formula  symmetry  system  experiment  functional  remark  result
Li₅AgCl₆  P3̄m1, trigonal  -4.5% uniaxial strain along [1-100]  -  DFT-PBEsol  -  E(ε) − E(0) 5.632 meV per atom; uniaxial stress (tension positive) -2.375 GPa
Ni₄NbZrSi₄  Cmmm, orthorhombic  -  -  DFT-r2SCAN  -  computed band gap 0.0 eV
Sc3CoC4  Immm  -1% uniaxial strain along [100]  -  DFT (LDA)  -  electronic density of states near the Fermi level (within about 0.2 eV) 0.387 states/eV per atom; E(ε) − E(0) 0.917 meV per atom; uniaxial stress (tension positive) -2.695 GPa
Cu₅Sn  P6̄m2, hexagonal  -  -  DFT-PBEsol  -  electronic density of states near the Fermi level (within about 0.2 eV) 0.332 states/eV per atom; orientationally averaged unscreened plasma frequency 7.723 eV; basal-plane Drude plasma energy ħω_p 7.912 eV; Drude ħω_p (c-axis component) 7.329 eV; (ρλ)_avg over directions 8.637 10⁻¹⁶ Ω m²; (ρλ)_ab 8.295 10⁻¹⁶ Ω m²
PbGeCl₂I₂  R3̄m, rhombohedral  -  -  rev-vdW-DF2  -  unit-cell edge length a 4.238 angstrom; unit-cell parameter c 38.53 angstrom; crystal density 5.026 g/cm³; average distance from each atom to its closest neighbor 2.986 angstrom
L10 NiFe  P4/mmm, tetragonal  -  Fe0.5Ni0.5 (alloy, Fm-3m): saturation moment per atom = 1.56 μB (single crystal, 300 K, disordered, volume magnetization)  DFT-r2SCAN  -  net magnetic moment μ 1.8 μB/atom
trirutile Cr₂TeO₆  -  +0.75% biaxial strain in the (001) plane  -  MACE-MPA-0 (machine-learned potential)  not the ground state  E(ε) − E(0) 1.177 meV per atom; average in-plane stress (tensile positive) 2.297 GPa
Ti₂N₂O  Cmc2₁, orthorhombic  -1% uniaxial strain along [100]  -  DFT-PBE  doubtful  mh* (harmonic average over directions) 1.848 mₑ
ordered Ge₀.₉₃₇₅Si₀.₀₆₂₅  Pm, monoclinic  -4.5% uniaxial strain along [010], other dimensions held  -  DFT-PBEsol  -  uniaxial stress (tension positive) -7.008 GPa
SrAl₂SnO₆  R32, rhombohedral  -  -  DFT-PBEsol  -  atomic volume 10 Å^3/atom
HfZr₂Ti₂N₅  R3̄m, rhombohedral  -0.8% biaxial strain in the (0001) plane  -  DFT (LDA)  -  electronic density of states near the Fermi level (within about 0.2 eV) 0.373 states/eV per atom
NaAuRe₂O₈  I4̄, tetragonal  -  -  BLYP  doubtful  mh* (harmonic average over directions) 3.182 mₑ
ScInAl₂O₆  P3̄m1, trigonal  at 9 GPa  -  DFT-PBEsol  without LO-TO splitting  ω_max(Γ) 823 cm-1
L12 PtNi3  Pm-3m  on the lattice of PtCu3  -  DFT-PBE  -  average distance from each atom to its closest neighbor 2.638 angstrom; average distance from the Ni site to its 12 nearest neighbors 2.638 angstrom
Hf3SiNb2N6  P-3m1  -  -  MACE-MPA-0 (machine-learned potential)  -  elastic constant C44 122.6 GPa; νH 0.332; aggregate compressional wave velocity VP 5.957 km/s; speed of sound (shear waves, polycrystal) 2.986 km/s; elastic Debye temperature θD 447.9 K
CdZnSi₂O₆  R3, rhombohedral  -  -  DFT-r2SCAN  -  atomic volume 10 Å^3/atom
InGaZnO4  R3m  -3.6% uniaxial strain along [0001], other dimensions held  -  DFT-PBEsol  -  average distance from each atom to its closest neighbor 1.954 angstrom; minimum first-shell coordination distance d_min of Zn 1.932 angstrom; maximum distance from Zn to its first-shell neighbors 1.975 angstrom
Al2PSb  P3m1  -  -  DFT-r2SCAN  -  atomic volume 25 Å^3/atom
InGaAlSb₃  P3m1, trigonal  -2.4% biaxial strain in the (0001) plane  -  PET-OMat-S+D3(BJ) (machine-learned potential)  -  atomic volume 30 Å^3/atom
PtRh₂Al₃  Cmmm, orthorhombic  -  -  PET-OMAD-S (machine-learned potential)  -  shear modulus (VRH average) 87.36 GPa; VRH Young's modulus 227.5 GPa; νH 0.302; aggregate compressional wave velocity VP 5.587 km/s; speed of sound (shear waves, polycrystal) 2.975 km/s; elastic Debye temperature θD 415.5 K
Ba₂ZrTiO₆  P4/mmm, tetragonal  -  -  PET-OMat-S (machine-learned potential)  -  atomic volume 14 Å^3/atom
AuSbSSe  R3m, rhombohedral  at 3 GPa  -  HSE06@PBE  -  computed band gap 1.0 eV
GaAl₂B₃N₆  P3m1, trigonal  +4.5% shear strain between [11-20] and [1-100]  -  HSE03  -  computed band gap 4.5 eV
LaCu2Sn2  P4/nmm  -  -  DFT-PBE  doubtful: the k-mesh, or the interpolation on it, may be too coarse  electronic density of states near the Fermi level (within about 0.2 eV) 0.357 states/eV per atom
BaCuSnTe₄  I4̄, tetragonal  -  -  DFT-PBE  -  crystal density 5.836 g/cm³; average distance from each atom to its closest neighbor 2.808 angstrom; unit-cell edge length a 8.867 angstrom; unit-cell parameter c 6.007 angstrom; average distance from the Cu site to its 4 nearest neighbors 2.643 angstrom
SbGa₂N₃  P3m1, trigonal  -  -  DFT (LDA)  doubtful  ΔHf -0.3 eV/atom
Ni₂AuSn  P4/mmm, tetragonal  -  -  PET-OMat-S (machine-learned potential)  -  shear modulus (VRH average) 42.28 GPa; VRH Young's modulus 115.6 GPa; elastic constant C11 209.5 GPa; elastic constant C12 94.87 GPa; elastic constant C13 131.2 GPa; elastic constant C33 171.2 GPa
Ca₃PSb  P3m1, trigonal  at 2 GPa  -  MACE-MPA-0 (machine-learned potential)  -  atomic volume 29 Å^3/atom
beta-lutetium disilicate  -  -  volume = 12.51 Å³/atom (293 K, diffraction)  r²SCAN+rVV10  -  atomic volume 12 Å^3/atom
Ge₂N₂O  Cmc2₁, orthorhombic  -  -  DFT-PBE  -  electron effective mass m* 0.32 mₑ
Ruddlesden-Popper distrontium titanate  -  at 4 GPa  Sr2TiO4 (I4/mmm) at ambient pressure: volume = 13.58 Å³/atom (diffraction)  rigid-ion Morse (force field)  -  atomic volume 13 Å^3/atom
Mn₂SnMoO₇  Cm, monoclinic  +2% biaxial strain in the (001) plane  -  DFT-PBE  -  net magnetic moment μ 0.9 μB/atom